1. triclinic KTlZn₂B₂O₆ (space group P-1): r²SCAN average volume per atom 15.1 Å³ per atom
2. rhombohedral Sn₂CaAs₂ (space group R-3m): r²SCAN average volume per atom 26.4 Å³ per atom
3. rhombohedral TcHg₇Mg₈Te₁₆ (space group R3m): r2SCAN+rVV10 average volume per atom 33.9 Å³ per atom
4. cubic Ge₂SiN₄ (space group Fd-3m): r²SCAN average volume per atom 9.4 Å³ per atom
5. monoclinic Ti₂ScLiN₄ (space group C2/m): HSE average volume per atom 9.8 Å³ per atom
6. orthorhombic Fe₄Sr₂GeAs₃ (space group Pmn2₁): r²SCAN average volume per atom 19.9 Å³ per atom
7. Pd2PtAs (space group I-4): HSE average volume per atom 15.3 Å³ per atom
8. Hf3Tl2B4 (space group P-6m2): r²SCAN average volume per atom 14.5 Å³ per atom
9. tetragonal Sn₂Rh₂I (space group I4/mmm): r²SCAN average volume per atom 24.6 Å³ per atom
10. monoclinic Ga₃Mn₂Se₆ (space group C2/m): r2SCAN+rVV10 average volume per atom 24.4 Å³ per atom
11. rhombohedral gadolinium aluminate (GdAlO₃) (space group R-3c): r²SCAN average volume per atom 10.3 Å³ per atom; vs experiment: GdAlO3 (Pnma): volume 10.38 Å³/atom (295 K, diffraction)
12. CuTiTaO5 (space group Pnma): r²SCAN average volume per atom 14.3 Å³ per atom
13. monoclinic cesium ditungstate (Cs₂W₂O₇) (space group P2₁/c): r²SCAN average volume per atom 17.0 Å³ per atom
14. hexagonal In₂Mo₂C (space group P6₃/mmc): r²SCAN average volume per atom 16.6 Å³ per atom
15. hexagonal InRhY (space group P-62m): r²SCAN average volume per atom 21.2 Å³ per atom
16. orthorhombic LaGeBi₂ (space group Pmma): optB86b-vdW average volume per atom 30.2 Å³ per atom
17. trigonal Ti₁₃P₂S₂₇ (space group P3), spin polarisation off: HSE06+D3 average volume per atom 17.8 Å³ per atom
18. BeB12H12 (space group R-3): r²SCAN average volume per atom 8.9 Å³ per atom
19. hexagonal AlGa₂Au₃Cu₃ (space group P-62m): r²SCAN average volume per atom 14.7 Å³ per atom
20. Ca12SiC23 (space group Pm): r2SCANh average volume per atom 16.6 Å³ per atom
21. orthorhombic Sn₇Ga₁₆SiO₄₀ (space group Pmm2): r2SCANh average volume per atom 11.6 Å³ per atom
22. ilmenite-type LN (space group R-3): r²SCAN average volume per atom 11.1 Å³ per atom; vs experiment: volume 11.26 Å³/atom (diffraction)
23. orthorhombic NiLa₃ (space group Pnma): r²SCAN average volume per atom 30.5 Å³ per atom
24. trigonal Al₂AuPtPdHf₃Sb (space group P3m1): r2SCANh average volume per atom 20.4 Å³ per atom
25. monoclinic AlMn₂CuO₆ (space group C2/m): r2SCAN+U average volume per atom 11.9 Å³ per atom
26. orthorhombic Ni₉SiB₂ (space group Pnma): r²SCAN average volume per atom 9.8 Å³ per atom
27. orthorhombic IrRuY₂ (space group Pmma): r²SCAN average volume per atom 22.4 Å³ per atom
28. Ta4WSi3 (space group I4/mcm): r²SCAN average volume per atom 15.4 Å³ per atom
29. Sc4C3 (space group I-43d): r²SCAN average volume per atom 13.3 Å³ per atom
30. tetragonal nickel niobate (NiNb₂O₆) (space group P4₂/mnm): r2SCAN+U average volume per atom 11.3 Å³ per atom; vs experiment: NiNb2O6 (Pbcn): volume 11.09 Å³/atom (diffraction)
31. monoclinic zinc uranate (ZnUO₄) (space group P2₁/c): r²SCAN average volume per atom 13.1 Å³ per atom
32. trigonal W₄Ti₃Zr₃Se₆S₁₄ (space group P3): r2SCAN+rVV10 average volume per atom 21.4 Å³ per atom